Simulation summary

| formula | space group | system | method | remark | atomic volume [Å^3/atom] | expt. |
|---|---|---|---|---|---|---|
| AsHg2I2 | P-1, triclinic | - | vdW-DF3-opt1 | - | 32.8 | - |
| Al2GaP3 | P3m1, trigonal | uniaxial [0001] strain of -2.4% | PET-OMAD-S+D3(BJ) (machine-learned potential) | - | 19.6 | - |
| AlNa3P2 | Ibam, orthorhombic | - | LDA | - | 21.3 | volume 22.63 Å³/atom (diffraction) |
| Li4Mg2ZnCdAs4 | I-42m | - | PBEsol | - | 18.9 | - |
| GeSn | Pmma, orthorhombic | 4 GPa | r2SCAN | - | 27.0 | - |
| LiYS2 | I41/amd | -1.6% biaxial strain in the (001) plane | SevenNet-l3i5 (machine-learned potential) | - | 20.5 | - |
| LiO6Sc2Ta | R3, rhombohedral | +1.5% biaxial strain parallel to (0001) | optPBE-vdW | - | 12.1 | - |
| Ba2BrInO3 | P4/nmm, tetragonal | +1% biaxial strain parallel to (001) | PBEsol | - | 19.8 | - |
| NiAs-type AlP | P63/mmc, hexagonal | - | LDA | - | 15.7 | - |
| WPt2 | I4/mmm | - | optB86b-vdW | - | 15.6 | - |
| Hg2NiRh | P4/mmm, tetragonal | - | MACE-MPA-0 (machine-learned potential) | doubtful: it relaxed to a cell whose proportions differ from the given one's by over 8% | 16.7 | - |
| La2Zn | P4/mmm, tetragonal | - | PBEsol | - | 28.1 | - |
| NW | P63mc, hexagonal | - | PBEsol | - | 10.0 | NW (P-6m2): volume 10.23 Å³/atom (diffraction) |
| rhombohedral AlLaO3 | R-3c, rhombohedral | - | PBEsol | - | 10.8 | volume 11.05 Å³/atom (diffraction) |
| Ge7Sn3 | R3m, rhombohedral | - | HSE06 | - | 26.5 | - |
| BaCu3Pt2 | P6/mmm, hexagonal | - | r2SCAN+SOC | - | 17.8 | - |
| As3In5NSb | R3m, rhombohedral | - | HSE06 | - | 26.9 | - |
| CSi3Sn2 | Imm2, orthorhombic | +1.5% biaxial strain parallel to (100) | r2SCAN | - | 21.0 | - |
| AgBaLuSe3 | Cmcm, orthorhombic | - | r2SCAN | - | 26.5 | - |
| rhombohedral perovskite GaLaO3 | - | +3.6% biaxial strain parallel to (0001) | WC | - | 12.4 | unstrained GaLaO3 (R-3c): volume 11.91 Å³/atom (diffraction) |
| 3R-MoSe2 | R3m | -1.6% uniaxial strain along [0001] | rev-vdW-DF2 | - | 20.2 | - |
| Ir2MgTa | Fm-3m, cubic | - | HSE06 | - | 15.4 | - |
| CMn2 | Pnnm, orthorhombic | - | r2SCAN+rVV10 | - | 10.4 | - |
| Cd2SnTe5Zn2 | R3m, rhombohedral | - | HSE06 | - | 34.5 | - |